{"compound": "Zr₂N", "space_group": "Pnnm, No. 58", "method": "HSE06", "calculated E_gap [eV]": 0.00}
{"compound": "Ti₃Cu₄", "space_group": "I4/mmm, No. 139", "system": "under biaxial strain of -1% in the (001) plane", "method": "r²SCAN", "calculated E_gap [eV]": 0.00}
{"compound": "Zn2Cd3SSe4", "space_group": "Imm2", "method": "r²SCAN", "calculated E_gap [eV]": 1.35}
{"compound": "Cu₂InAlSe₄", "space_group": "I4̄2m, No. 121", "method": "GW (G0W0@HSE06)", "calculated E_gap [eV]": 1.12}
{"compound": "Sc₂SnP", "space_group": "R3̄m, No. 166", "method": "r²SCAN", "calculated E_gap [eV]": 0.00}
{"compound": "tetradymite-type Bi2Te2Se", "space_group": "R-3m", "system": "+3% uniaxial strain along [1-100], other dimensions held", "experimental value": "unstrained Bi2Te2Se (kawazulite, rhombohedral tetradymite-type, R-3m): band gap = 0.3 eV (single crystal, 295 K, infrared reflectance with Kramers-Kronig analysis)", "method": "PBE0", "calculated E_gap [eV]": 1.13}
{"compound": "PdWP₂", "space_group": "P6₃/mmc, No. 194", "method": "r²SCAN", "calculated E_gap [eV]": 0.00}
{"compound": "Mg₃Cd₂ZnTe₆", "space_group": "P3m1, No. 156", "method": "LDA", "calculated E_gap [eV]": 0.88}